First-principles data

When Ba2SrAu (P4/mmm) is calculated with PET-MAD-S 1.6 (machine-learned potential), the incompressibility is 17 GPa. When PbTe (P63/mmc) (-1.6% uniaxial deformation along [11-20]) is calculated with DFT (r2SCAN), the frequency of the lowest Γ-point optical mode (negative values denote imaginary frequencies) is -30.66 1/cm. We ran DFT (PBEsol) on K2TiNbO6 (Fm-3m) and found that its cell volume per atom is 12.3 Å^3/atom. When Pt5Tl (Cmmm) is calculated with DFT (r2SCAN), the ΔEf is -0.02 eV/atom. When Mg6ZnO7 (R-3m) is calculated with DD-r2SCANH, the calculated smallest direct gap is 7.097 eV. When TiIrRhPt (Pmmm) is calculated with SOGGA, the average DOS within approximately ±0.4 eV of the Fermi level is 0.530 states/eV per atom and the energy relative to the composition-weighted average of TiIrPt2 and TiIrRh2 in their P4/mmm forms is -41.40 meV per atom. We ran MACE-MPA-0 (machine-learned potential) on LaLuScAu3 (I4/mmm) and found that its cell volume per atom is 22.7 Å^3/atom. When B4P2AsSb (P-4m2) is calculated with DFT (PBEsol), the frequency of the lowest Γ-point optical mode (negative values denote imaginary frequencies) is 125.5 1/cm. When MgCdSn2P2As2 (P1) is calculated with DFT (LDA), the calculated smallest direct gap is 0.299 eV. When Na (Im-3m) (-2.25% biaxial strain in the (111) plane) is calculated with hybrid DFT (HSE06) (remark: doubtful: the k-mesh, or the interpolation on it, may be too coarse), the strain energy per atom is 2.372 meV per atom. When Na2ThBr5Cl (Cm) is calculated with rVV10, the cell volume per atom is 32.1 Å^3/atom. When NbW (Cmmm) is calculated with BLYP, the cell volume per atom is 17.6 Å^3/atom. When Cd3Sn2Te5 (C2/m) is calculated with r2SCAN+SOC, the average DOS within approximately ±0.2 eV of the Fermi level is 0.186 states/eV per atom. We ran PBEsol+U on ZnCdSn2O6 (R3) (remark: doubtful: it includes the strain energy of another functional's geometry) and found that its energy relative to the composition-weighted average of ZnSnO3 and CdSnO3 in their R3c forms is 12.11 meV per atom. We ran DFT (r2SCAN) on SrCu2O2 (I41/amd) (+2% uniaxial deformation along [001]) and found that its strain energy per atom is 2.436 meV per atom and its stress along the uniaxial loading direction (positive for tension) is 2.614 GPa. When In4Ga2P3As3 (P3m1) is calculated with DFT (LDA), the incompressibility is 68 GPa. We ran PET-OMAD-S (machine-learned potential) on Mg4TaNbN6 (Cm) (+0.8% biaxial strain in the (100) plane) and found that its cell volume per atom is 13.3 Å^3/atom. When Ti3Al2 (R-3m) is calculated with SCAN+rVV10, the magnetic moment per atom is 0.31 μB/atom. When TaCrC (P3m1) is calculated with DFT (r2SCAN), the cell volume per atom is 11.8 Å^3/atom. We ran hybrid DFT (HSE06) on MgZnO2 (P4/mmm) (+1% uniaxial deformation along [110]) and found that its calculated smallest direct gap is 4.607 eV. When MgZnO2 (alloy, P63mc) is measured, the band gap is 4.5 eV (film). When Rh5Cd (P4/mmm) (-1.2% uniaxial deformation along [110]) is calculated with DFT (PBEsol), the cell volume per atom is 14.2 Å^3/atom. We ran optB88-vdW on K2NaBi (P63/mmc) (-1% (0001) biaxial strain) (remark: doubtful: the gap is so narrow that the bands may be crossed or inverted) and found that its calculated smallest direct gap is 0.045 eV. When MgScTi (I4mm) is calculated with DFT (PBEsol), the average DOS within approximately ±0.2 eV of the Fermi level is 0.777 states/eV per atom, the mean Fermi speed is 2.484 10⁵ m/s, the VRH shear modulus G is 38.61 GPa, the polycrystalline Young's modulus (Hill) is 96.18 GPa, the elastic tensor component C11 is 123.4 GPa and the elastic tensor component C12 is 19.57 GPa. We ran DFT (LDA) on Ca2ZnO3 (Immm) and found that its cell volume per atom is 12.2 Å^3/atom.